crystal & symmetry & method & remark & result & measured \\
\hline
monoclinic K₃VO₃(OH) & P2₁/m, No. 11 & r²SCAN+U+rVV10 & the magnetic order is undecided & magnetization M 0.11 Bohr magnetons per atom & - \\
Co6O(PO4)4 & P-1 & r²SCAN+U & - & average volume per atom 11.8 Å³/atom & - \\
rhombohedral ordered Ba₀.₅Sr₀.₅FeO₃ & R-3m, No. 166 & PBE+U & - & average volume per atom 13.0 Å³/atom & - \\
tetragonal KAg₂AsO₄ & I-42m, No. 121 & r2SCAN meta-GGA & - & formation energy -1.15 eV per atom & - \\
Sm2Mg3In & R-3m & the free ion's multiplets & - & theoretical free-ion effective moment per f ion at 300 K 1.6 μ_B & - \\
MnSO4·H2O & C2 & r²SCAN+U & - & formation energy -1.57 eV per atom & MnH2SO5 (C2/c): formation enthalpy = -1376 kJ/mol (298.15 K, compiled experimental value) \\
tetragonal NbN & I4/m, No. 87 & r2SCAN meta-GGA & - & formation energy -0.98 eV per atom & NbN (phase not stated): formation enthalpy = -59 kcal/mol, or -1.28 eV/atom (298 K) \\
orthorhombic KRe₃O₂N₄ & Amm2, No. 38 & r²SCAN+rVV10 & - & theoretical density 8.11 g/cm3; energy above the convex hull of competing phases -1 meV per atom; cohesive energy of the solid 5.74 eV per atom & - \\
orthorhombic K₃Zn(NO₃)Cl₄ & Pnma, No. 62 & r²SCAN+rVV10 & - & theoretical density 2.49 g/cm3; energy above the convex hull of competing phases -16 meV per atom; cohesive energy of the solid 3.54 eV per atom & - \\
BeUN2 & P4/mmm & r2SCAN meta-GGA & - & average volume per atom 10.4 Å³/atom & - \\
rhombohedral La₂ZnCoO₆ & R-3, No. 148 & r²SCAN+U & - & average volume per atom 11.6 Å³/atom & - \\
monoclinic RbMnF₄ & P2₁/c, No. 14 & GGA-PBE & - & largest atom-resolved magnetic moment 3.16 μ_B; magnetization 0.47 T; E(lowest non-FM order) − E(FM) 0.0 meV per magnetic atom & RbMnF4 (phase not stated): ordered moment = 2.47 μB (for Mn, 1.5 K, neutron powder diffraction) \\